DFT results

Compound, Space group, Case, lab value, Method, Remark, Result
Hf2PdAl3, R-3m, -, -, WC, -, DOS within ~0.2 eV of E_F 0.871 states/eV per atom
SnSi7, Pmm2, -, -, PBEsol, without LO-TO splitting, ω_max(Γ) 496 cm^-1
NaAsTe2, R-3m, -, -, PET-OMat-S (machine-learned potential), -, ΔH_f -0.35 eV per atom
Zn4TeSeCl4, C2/m, -, -, HSE06+D3(BJ), doubtful: it relaxed to a cell whose proportions differ from the given one's by over 8%, excess enthalpy over a mechanical mixture of P-3m1 Zn2SeCl2 and P-3m1 Zn2TeCl2 12.87 meV per atom
Mg5Pt3, Cmmm, -, -, PBEsol, -, incompressibility 100 GPa
TiAuAl, F-43m, -, -, r2SCAN, -, unit-cell parameter a 6.068 Å; mass per unit volume 8.082 g/cc; mean nearest-neighbor separation 2.627 Å; min. NN distance for Au 2.627 Å
CsPS3, Immm, -, -, LDA, -, calculated smallest direct gap 1.876 eV
RbNaCdO2, C2/m, -, -, r2SCAN, doubtful, m_h* (harmonic average over directions) 2.792 mₑ
LaCuGe, P-6m2, -, -, HSE06, doubtful: it includes the strain energy of another functional's geometry, ΔH_f -0.73 eV per atom
InGaSbP, Cm, -, -, r2SCAN, -, mass per unit volume 5.184 g/cc; mean nearest-neighbor separation 2.499 Å; unit-cell parameter a 15.92 Å; b-axis length 4.214 Å; lattice parameter c 10.05 Å; β angle of the conventional unit cell 106.0 degrees
aluminium nitride (AlN), Fm-3m, -2% (110) biaxial strain, -, PBEsol+D3, -, strain-induced change in total energy 15.00 meV per atom; mean in-plane stress σ_∥ (positive = tensile) -15.16 GPa
wurtzite indium monoarsenide, P6_3mc, -, "InAs (P63mc): highest zone-centre phonon 217.2 cm⁻¹ (nanostructure, 78 K, Raman scattering)", vdW-DF3-opt2, without LO-TO splitting, ω_max(Γ) 206 cm^-1
Pb2Cd2SSe3, Pm, -, -, PBEsol, -, calculated smallest direct gap 0.430 eV
Ca4AsSbO, I4mm, +0.8% biaxial strain in the (100) plane, -, r2SCAN, -, atomic volume 24.6 Å3/atom
MgBeAsH, P3m1, at the lattice parameters of MgBePH, -, rSCAN, -, DOS within ~0.2 eV of E_F 0.043 states/eV per atom
CaCu2Sn2, C2/m, -, -, MACE-MPA-0 (machine-learned potential), -, lowest Γ-point phonon frequency excluding acoustic modes (imaginary reported as negative) 81.41 cm^-1
Pb2MgSnSe4, P2/m, uniaxially strained by +1.5% along [010], -, HISS, -, calculated smallest direct gap 0.280 eV
CaHfIr2Al, I-4m2, -, -, HSE06, -, atomic volume 20.0 Å3/atom
In5PBi2Sb2, R3m, -, -, LDA, -, ΔH_f -0.04 eV per atom
Zr3MnO, Pm-3m, -, -, PET-OMat-S (machine-learned potential), without LO-TO splitting, ω_max(Γ) 484 cm^-1
In2Ga3Sb5, Imm2, -, -, PBEsol, -, ΔH_f -0.09 eV per atom
CO2, Pa-3, at 2 GPa, -, HSE06+D3, -, lowest Γ-point phonon frequency excluding acoustic modes (imaginary reported as negative) 88.37 cm^-1
Sn5Si7, Cm, -, -, PET-OMAD-S (machine-learned potential), -, ΔH_f 0.21 eV per atom
In2B2PSbAs2, Pm, -, -, r2SCAN, -, ΔH_f 0.16 eV per atom
Mo2RhNi, Pmmm, -, -, LDA, -, DOS within ~0.2 eV of E_F 0.800 states/eV per atom; Fermi velocity averaged over the Fermi surface 3.639 10⁵ m/s
Ti3PdAg2, P4/mmm, -, -, PET-OMat-S (machine-learned potential), without LO-TO splitting, ω_max(Γ) 220 cm^-1
YSc2InN, P4/mmm, -, -, LDA, -, DOS within ~0.2 eV of E_F 0.473 states/eV per atom
Ca4Cu3AuGa2, Cm, -1% (001) biaxial strain, -, r2SCAN, -, DOS within ~0.2 eV of E_F 0.451 states/eV per atom; strain-induced change in total energy 1.609 meV per atom; mean in-plane stress σ_∥ (positive = tensile) -1.244 GPa
Ti2V2Au, I4/mmm, -, -, r2SCAN, -, DOS within ~0.2 eV of E_F 0.978 states/eV per atom; direction-averaged ω_p 3.897 eV; ab-plane unscreened plasma frequency 4.263 eV; c-axis unscreened plasma energy 3.034 eV; ⟨ρλ⟩ (orientational average) 10.24 10⁻¹⁶ Ω m²; in-plane ρλ product 8.649 10⁻¹⁶ Ω m²
NbW2Mo9, Immm, -, -, r2SCAN+SOC, -, DOS within ~0.4 eV of E_F 0.531 states/eV per atom
TaRu5Al4, P4/mmm, -, -, TPSS, -, atomic volume 13.9 Å3/atom
silicon monophosphide (SiP), P-3m1, -, SiP (Cmc21): band gap 1.71 eV, HSE06+D3(BJ), -, calculated smallest direct gap 2.638 eV